yttrium(III) sulfide (Y2S3) (space group #62) by r2SCAN → atomic volume 21.6 Å³ per atom; vs experimental value: Y2S3 (P21/m): volume 23.57 Å³/atom (293 K, diffraction)
PbZrO3 (space group Pnma) by r2SCAN+rVV10 → atomic volume 14.0 Å³ per atom; vs experimental value: PbZrO3 (Pbam): volume 14.27 Å³/atom (100 K, diffraction)